DFT results

| Compound | Symmetry | System | Method | Remark | Result | lab value |
|---|---|---|---|---|---|---|
| perovskite RhLaO<sub>3</sub> | - | - | r2SCAN meta-GGA | - | G-modulus 63 GPa; elastic modulus 171 GPa | - |
| tetragonal EuB<sub>2</sub>S<sub>4</sub> | I422 | - | r²SCAN+rVV10 | - | calculated lowest direct bandgap 0.13 eV | - |
| tetragonal MnLi<sub>2</sub>N<sub>2</sub> | I-42d | - | r2SCAN meta-GGA | - | magnetization M 0.00 μ_B/atom | - |
| Mg2C3 | Fdd2 | - | r²SCAN+rVV10 | - | ΔE<sub>f</sub> 0.14 eV/atom | Mg2C3 (Pnnm): formation enthalpy 0.165 eV/atom (298 K) |
| copper cobalt manganese fluoride (CuCoMnF6) | C2, monoclinic | - | r²SCAN+U | - | mass density 4.56 g/cm³; decomposition energy ΔE<sub>d</sub> (compound minus competing phases) 54 meV atom⁻¹ | - |
| CaY2C | P-3m1 | - | r2SCAN meta-GGA | - | G-modulus 25 GPa; elastic modulus 64 GPa | - |
| hexagonal GaZnSc | P6<sub>3</sub>mc | - | the RPA on formation and cohesion (on PBEsol's orbitals) | - | RPA-calculated E<sub>form</sub> -0.57 eV/atom; atomisation energy per atom within the random phase approximation (RPA) 3.02 eV/atom | - |
| kyawthuite (BiSbO<sub>4</sub>) | - | - | DD-r²SCANH with spin-orbit coupling | - | difference between the lowest direct and fundamental band gaps (E<sub>dir</sub> − E<sub>g</sub>) in DD-r2SCANH 0.20 eV | - |
| KFeOSe | Ima2 | - | r2SCAN meta-GGA | - | largest atom-resolved magnetic moment 3.28 μB; J<sub>s</sub> 0.00 T; min(E<sub>non</sub>-FM) − E<sub>FM</sub> -509 meV per magnetic atom | - |
| monoclinic BiRaO<sub>2</sub>Br | C2/m | - | vdW-DF3-opt2 | - | V/N 24.2 Å3/atom | - |
| orthorhombic SnPdSc | Pnma | - | DFT (PBE) | - | ΔE<sub>f</sub> -0.81 eV/atom | - |
| trigonal PtCs<sub>2</sub>Br<sub>6</sub> | P-3m1 | - | HSE06 hybrid DFT | - | calculated lowest direct bandgap 2.49 eV | PtCs2Br6 (Fm-3m): optical gap 1.88 eV (powder) |
| MnMgSi<sub>2</sub>O<sub>6</sub> clinopyroxene | P2<sub>1</sub>/c | - | r²SCAN+U | the magnetic order is undecided | largest atom-resolved magnetic moment 4.17 μB; J<sub>s</sub> 0.00 T; min(E<sub>non</sub>-FM) − E<sub>FM</sub> -1 meV per magnetic atom | - |
| HoRuB2 | Pnma | - | DFT (PBE) | - | bulk modulus B 188 GPa | - |
| trigonal Bi<sub>2</sub>O<sub>2</sub>Se | P-3m1 | - | HSE06 hybrid DFT | - | calculated band gap 2.01 eV | - |
| monoclinic Y<sub>2</sub>Te<sub>3</sub> | C2/m | - | HSE06 hybrid DFT | - | calculated lowest direct bandgap 0.27 eV | - |
| orthorhombic ScLa<sub>2</sub>O<sub>4</sub> | Cmce | - | DFT (PBE) | - | magnetization M 0.06 μ_B/atom | - |
| monoclinic Re<sub>2</sub>Lu<sub>5</sub>O<sub>12</sub> | C2/m | - | DFT (PBEsol) | - | mass density 10.20 g/cm³; DOS(E<sub>F</sub>) 0.22 per eV per atom | - |
| orthorhombic SnCu<sub>2</sub>S<sub>3</sub> | Imm2 | - | HSE06 hybrid DFT | - | calculated band gap 0.51 eV | - |
| KGdRu4P4 | P4/mmm | - | r2SCAN meta-GGA | - | largest atom-resolved magnetic moment 7.04 μB; J<sub>s</sub> 0.00 T; modulus of the electron spin polarization P(E<sub>F</sub>) 0.0 %; min(E<sub>non</sub>-FM) − E<sub>FM</sub> -3 meV per magnetic atom | - |
| orthorhombic BOF | Cmc2<sub>1</sub> | element: B | r2SCAN meta-GGA | - | average screening contribution to the B 1s shift 3.77 eV | - |
| orthorhombic GaAuLa | Imm2 | - | r2SCAN meta-GGA | - | calculated band gap 0.00 eV | - |
| Zr3Re3Si2B | P-62m | - | r2SCAN meta-GGA | - | V/N 15.2 Å3/atom | - |
| monoclinic SnSrK<sub>2</sub>I<sub>6</sub> | P2/m | - | r2SCAN meta-GGA | - | calculated band gap 2.67 eV | - |
| TlIn(CN2)2 | I-42d | - | r²SCAN+rVV10 | the crystal is unstable | energy release (−ΔE) on reactive uptake of O<sub>2</sub> 6.94 eV per molecule | - |
| NaCoF3 | P21/m | - | r²SCAN+U | - | calculated band gap 3.80 eV | - |
| MnBrF | Pmn21 | - | r²SCAN+U+rVV10 | - | largest atom-resolved magnetic moment 4.26 μB; J<sub>s</sub> 0.00 T; min(E<sub>non</sub>-FM) − E<sub>FM</sub> -11.1 meV per magnetic atom | - |
| orthorhombic MoCs<sub>2</sub>O<sub>4</sub> | Cmcm | - | DFT (PBE) | - | magnetization M 0.00 μ_B/atom | - |
| cubic SrTl<sub>2</sub>O<sub>4</sub> | Fd-3m | - | r²SCAN+rVV10 | - | ΔE<sub>f</sub> -1.48 eV/atom | - |
| rhombohedral YLaGeI<sub>2</sub> | R3m | - | BEEF-vdW | - | ΔE<sub>f</sub> -1.27 eV/atom | - |
| orthorhombic Os<sub>2</sub>ThB<sub>2</sub> | Fddd | no spin | r2SCAN meta-GGA | - | ΔE<sub>f</sub> -0.57 eV/atom | - |
| hexagonal PbF<sub>4</sub> | P6<sub>2</sub>22 | - | r2SCAN meta-GGA | - | magnetization M 0.00 μ_B/atom | - |